Computed values

ZrNbGe (I4/mmm), compare: elements by DFT (PBEsol) -> electronic band gap from the PBE functional revised for solids (PBEsol) 0.00 eV
Ca1 F5 Fe1 (C2/c), compare: mixture by DFT (PBEsol) -> electronic band gap from the PBE functional revised for solids (PBEsol) 1.15 eV
B1 Co1 Mo1 (Pnma), compare: mixture by DFT (PBEsol) -> electronic band gap from the PBE functional revised for solids (PBEsol) 0.00 eV
Ac2 Ba3 Sb2 Se3 (R3m), compare: mixture by DFT (PBEsol) -> electronic band gap from the PBE functional revised for solids (PBEsol) 0.14 eV
F8 Pd1 Sn1 (Imm2), compare: mixture by DFT (PBEsol) -> electronic band gap from the PBE functional revised for solids (PBEsol) 0.68 eV
tantalum(IV) oxide (P2₁/c), compare: mixture by DFT (PBEsol) -> electronic band gap from the PBE functional revised for solids (PBEsol) 0.00 eV [experiment: TaO2 (P42/mnm): band gap 0.3 eV (film, spectroscopic ellipsometry)]
titanium(III) nitride, compare: elements by DFT (PBEsol) -> electronic band gap from the PBE functional revised for solids (PBEsol) 0.00 eV [experiment: band gap 0 eV (rock-salt (B1), a metal, no gap)]
Ca1 Cs2 F5 Rb1 (Pmm2), compare: mixture by DFT (PBEsol) -> electronic band gap from the PBE functional revised for solids (PBEsol) 5.48 eV
D88 Zr₅Si₃, compare: mixture by DFT (PBEsol) -> electronic band gap from the PBE functional revised for solids (PBEsol) 0.00 eV [experiment: band gap 0 eV (a metal, no gap)]
As3 Ba1 Gd1 Th1 (P3m1), compare: mixture by DFT (PBEsol) -> electronic band gap from the PBE functional revised for solids (PBEsol) 0.00 eV
Al3 B2 O20 P5 (I-4), compare: mixture by DFT (PBEsol) -> electronic band gap from the PBE functional revised for solids (PBEsol) 5.91 eV
In1 Li1 (Fd-3m), compare: mixture by DFT (PBEsol) -> electronic band gap from the PBE functional revised for solids (PBEsol) 0.00 eV